According to HSE, VO(SO<sub>4</sub>)·6H<sub>2</sub>O [P-1, triclinic] has a calculated bandgap of 4.49 eV.

According to HSE, Ni<sub>4</sub>MgO<sub>8</sub> [R-3m, rhombohedral] has a calculated bandgap of 2.43 eV.

According to HSE, MoMg<sub>3</sub>O<sub>6</sub> [R3, rhombohedral] has a calculated bandgap of 3.85 eV.

According to HSE, MnS2 [Pnnm] has a calculated bandgap of 0.00 eV. Experimentally, MnS2 (Pa-3) has a band gap of 2.0 eV (approximate value quoted from Zhou et al.).